Calculated properties

hafnium germanide (Hf2Ge) (No. 140) by HISS -> V/N 19.2 Å3/atom
β-molybdenum monoboride (No. 63) by PBEsol -> V/N 10.2 Å3/atom [measured: MoB (I41/amd): volume 10.23 Å³/atom (diffraction)]
zirconium vanadium boride (Zr2VB4) (No. 71), under biaxial strain of +2.4% in the (001) plane by PBEsol -> V/N 11.1 Å3/atom
C1 N1 Nb1 Zr1 (No. 160) by r2SCAN -> V/N 11.7 Å3/atom
CsCaP (P4/nmm), -1% biaxial strain in the (001) plane by optB88-vdW -> V/N 33.9 Å3/atom
intermetallic ZrNbV4 (No. 216) by WC -> V/N 15.4 Å3/atom
perovskite bismuth indate (No. 33) by PBEsol -> V/N 14.0 Å3/atom [measured: volume 13.99 Å³/atom (diffraction)]
intermetallic CoRh2Ni3Zn6 (No. 71) by r2SCAN -> V/N 12.1 Å3/atom
silver copper antimonide (AgCuSb) (No. 216) by r2SCAN -> V/N 19.5 Å3/atom
CoGe2 (C2/m) by PET-OMat-S (machine-learned potential) -> V/N 14.8 Å3/atom
S1 Se1 Zr1 (No. 156), under 3 GPa by GFN1-xTB (tight binding) (remark: doubtful: it relaxed to a cell whose proportions differ from the given one's by over 8%) -> V/N 21.7 Å3/atom
scandium aluminum nitride (Sc5Al3N8) (No. 47) by PET-OMAD-S (machine-learned potential) -> V/N 10.2 Å3/atom